Calculated properties

We ran r2SCAN on tetragonal GdMg₂Ag₄ (I4/mmm) and found that its volume is 20 Å³ per atom.
When triclinic KCrVO₆ (P1̄) is calculated with r2SCAN+rVV10, the volume is 16 Å³ per atom.
We ran r2SCAN on tetragonal Y₂MgH₃ (P4/nmm) and found that its volume is 15 Å³ per atom.
When tetragonal KCoMnF₆ (I4̄m2) is calculated with r2SCAN+U, the volume is 14 Å³ per atom.
When Ca6PbBiO2 (Fm-3m) is calculated with r2SCAN, the volume is 23 Å³ per atom.
We ran r2SCAN on orthorhombic SrCuScTe₂Se (Cmcm) and found that its volume is 26 Å³ per atom.
When orthorhombic tin(II) bromide iodide (SnIBr) (Pnma) is calculated with r2SCAN+rVV10, the volume is 34 Å³ per atom.
When CsCl-type ScZn is calculated with PBE, the volume is 19 Å³ per atom. When it is measured, the volume is 18.80 Å³/atom (diffraction).
When trigonal Pd₃Sn₇Sb₂ (P3̄m1) is calculated with PBE, the volume is 25 Å³ per atom.
We ran r2SCAN+rVV10 on tetragonal magnesium indium telluride (MgIn₂Te₄) (I4̄) and found that its volume is 35 Å³ per atom.
We ran PBE on orthorhombic Li₉Mn₂N₈ (Pmm2) and found that its volume is 11 Å³ per atom.
When Cr2B3 (Cmcm) is calculated with r2SCAN, the volume is 8 Å³ per atom. Measurements on it find a volume of 8.10 Å³/atom (diffraction).